Simulation summary

formula; space group; system; method; result; expt.
Sc2Pd8Te; P4/mmm, tetragonal; -; DFT (r2SCAN); "unit-cell parameter a 4.027 angstrom; length of lattice vector c 11.34 angstrom"; -
TiNi2ZnAl4; C2/m, monoclinic; W_Ti, 1 in every 4 substituted; DFT (PBEsol); "unit-cell parameter a 5.515 angstrom; cell length b 5.514 angstrom; length of lattice vector c 7.538 angstrom; average of the 12 shortest interatomic distances from the doping site 2.769 angstrom; change in average atomic volume -0.829 %"; -
NaLa2FeO6; R-3, rhombohedral; Co_Fe, 1 in every 4 substituted; DFT (r2SCAN); "unit-cell parameter a 5.669 angstrom; length of lattice vector c 13.18 angstrom; average of the 6 shortest interatomic distances from the doping site 1.842 angstrom; change in average atomic volume -0.208 %"; -
Sc4Ir3; R-3m, rhombohedral; -; DFT (r2SCAN); "unit-cell parameter a 4.517 angstrom; length of lattice vector c 22.11 angstrom"; -
SrCaPtAl; R3m, rhombohedral; Au_Pt, 7.69% Au-doped; DFT (r2SCAN); "unit-cell parameter a 4.313 angstrom; length of lattice vector c 23.70 angstrom; average of the 3 shortest interatomic distances from the doping site 2.561 angstrom; change in average atomic volume 0.391 %"; -
ZnIn5As5Sb; Fmm2, orthorhombic; intermediate pair configuration; DFT (r2SCAN); "unit-cell parameter a 8.678 angstrom; cell length b 8.552 angstrom; length of lattice vector c 36.69 angstrom; shortest Zn–Zn distance 5.781 angstrom"; -
Cs2BaI4; C2/m, monoclinic; -; DFT (r2SCAN); "unit-cell parameter a 15.37 angstrom; cell length b 5.151 angstrom; length of lattice vector c 10.52 angstrom; theoretical density 4.047 g/cm^3; average nearest-neighbour interatomic distance 3.578 angstrom; conventional unit cell angle β 116.2 °"; Cs2BaI4 (phase not stated): density 4.5 g/cm³ (Eu-doped)
CaV2O6; C2/m, monoclinic; -; DFT (r2SCAN); "unit-cell parameter a 10.12 angstrom; cell length b 3.636 angstrom; length of lattice vector c 7.130 angstrom"; a = 10.063, b = 3.674, c = 7.04 Å (powder, synchrotron X-ray diffraction, on the paper's own axes)
BeO; P42/mnm; Se substituting for Be, 1 in 16; hybrid DFT (HSE06); "unit-cell parameter a 4.748 angstrom; length of lattice vector c 2.710 angstrom; average of the 4 shortest interatomic distances from the doping site 2.115 angstrom; change in average atomic volume 7.662 %"; -
cubic Y2O3; Ia-3; Ba substituting for Y (site 1 of 2), 1 in 16; DFT (r2SCAN); "unit-cell parameter a 10.70 angstrom; average of the 6 shortest interatomic distances from the doping site 2.580 angstrom; change in average atomic volume 2.566 %"; -
stannite-type Cu2ZnSnS4; -; Fe_Sn, 1 in every 4 substituted; DFT (r2SCAN); "unit-cell parameter a 5.366 angstrom; length of lattice vector c 10.80 angstrom; average of the 4 shortest interatomic distances from the doping site 2.284 angstrom; change in average atomic volume -1.872 %"; -
ZrSiS; P4/nmm, tetragonal; -; DFT (r2SCAN); "unit-cell parameter a 3.555 angstrom; length of lattice vector c 8.120 angstrom"; a = 3.544, c = 8.055 Å (tetragonal layered, powder XRD)